{"formula": "RbSrI3", "sg": "Pnma, no. 62", "xc": "PET-OMAD-S+D3(BJ) (machine-learned potential)", "remark": "doubtful: it relaxed to a cell whose proportions differ from the given one's by over 8%", "energy of formation [eV per atom]": -2.0}
{"formula": "beta′-AgZn", "xc": "LDA", "density of states within about 0.2 eV of the Fermi level [states/eV per atom]": 0.251, "mean Fermi velocity [10⁵ m/s]": 14.03}
{"formula": "ordered GeS0.25Se0.5Te0.25", "sg": "Pm, no. 6", "case": "under biaxial strain of +2% in the (001) plane", "xc": "LDA", "mean electron mass [electron masses]": 0.23}
{"formula": "Ga2AlB3N6", "sg": "R3, no. 146", "case": "under 6 GPa", "xc": "LDA", "calculated band gap [eV]": 1.3}
{"formula": "GeSi3", "sg": "P3m1", "case": "+3% biaxial strain in the (0001) plane, other dimensions held", "xc": "GFN1-xTB (tight binding)", "lowest optical phonon at the zone centre (negative if imaginary) [cm⁻¹]": 81.11}
{"formula": "rutile-type VF2", "experiment": "volume = 12.44 Å³/atom (diffraction)", "xc": "LDA", "volume [Å³ per atom]": 12}
{"formula": "InS", "case": "2D sheet, uniaxial Δa/a_0 = -1.2%, with a the shortest lattice vector", "xc": "HSE06", "ionization potential [eV]": 6.9}
{"formula": "SnSi4C5", "sg": "P3m1", "case": "+1.5% biaxial strain in the (0001) plane", "xc": "GW (G0W0@PBEsol)", "calculated smallest direct gap [eV]": 3.320}
{"formula": "BaPbF2Br2", "sg": "R-3m, no. 166", "xc": "SevenNet-0 (machine-learned potential)", "bulk modulus [GPa]": 32}
{"formula": "MgS", "sg": "P6_3mc, no. 186", "case": "under biaxial strain of -1.5% in the (11-20) plane", "xc": "PBEsol", "hole mass (harmonic mean over directions) [m_e]": 0.681, "energy relative to the unstrained cell [meV/atom]": 2.318, "mean in-plane stress, positive in tension [GPa]": -1.060}
{"formula": "MgIr6Ga6", "sg": "P6/mmm, no. 191", "case": "under 8 GPa", "xc": "PBEsol", "change in volume [%]": -3.683}
{"formula": "PbF2", "sg": "P4_2/mnm, no. 136", "experiment": "PbF2 (fluorite, Fm-3m): electronic permittivity = 2.9 (approximate value); PbF2 (phase not stated): refractive index = 1.7593 (at 650 nm)", "xc": "PBEsol", "mean electronic relative permittivity": 3.121, "long-wavelength refractive index (mean over directions)": 1.767, "birefringence (extraordinary less ordinary index)": 0.059}
{"formula": "ordered Ga0.8Al0.2P0.4As0.6", "sg": "R3m, no. 160", "xc": "HSE06", "calculated smallest direct gap [eV]": 1.968}
{"formula": "SnSSe", "case": "2D sheet", "xc": "LDA", "remark": "doubtful", "electron affinity [eV]": 5.4}
{"formula": "α-CsPbI3", "xc": "r2SCAN", "calculated band gap [eV]": 1.5}
{"formula": "Ti7Cu3Al4", "sg": "P4mm, no. 99", "xc": "PBEsol", "remark": "doubtful: it includes the strain energy of another functional's geometry", "energy of formation [eV per atom]": -0.3}
{"formula": "Pd2AuNiGe2", "sg": "P-6m2", "xc": "PBEsol", "density of states within about 0.2 eV of the Fermi level [states/eV per atom]": 0.531}
{"formula": "BaSnF6", "sg": "R-3, no. 148", "case": "(0001)-plane biaxial strain: +1.5%, cell clamped out of plane", "xc": "HSE06@PBE", "calculated band gap [eV]": 7.6}
{"formula": "YCl", "case": "2D sheet, both in-plane lattice constants changed by -1.2%", "xc": "PBE+SOC", "density of states within about 0.2 eV of the Fermi level [states/eV per atom]": 1.452}
{"formula": "ordered Al0.25In0.5Ga0.25As", "sg": "P-42m, no. 111", "case": "under uniaxial strain of -0.8% in the [001] direction", "xc": "PBEsol+D3(BJ)", "calculated smallest direct gap [eV]": 0.252}
{"formula": "ZrMo2O8", "case": "2D sheet", "xc": "HSEsol", "calculated band gap [eV]": 4.7}
{"formula": "TiSiN2O", "sg": "Cc, no. 9", "xc": "PBEsol", "remark": "without LO-TO splitting", "top optical phonon [cm⁻¹]": 949}
{"formula": "VMoO5", "sg": "Amm2, no. 38", "xc": "HSE06", "net moment [μB per atom]": 0.1}
{"formula": "CaCdF4", "sg": "P4/mmm, no. 123", "case": "under biaxial strain of -1.6% in the (100) plane", "xc": "LDA", "remark": "doubtful", "lowest optical phonon at the zone centre (negative if imaginary) [cm⁻¹]": 145.9}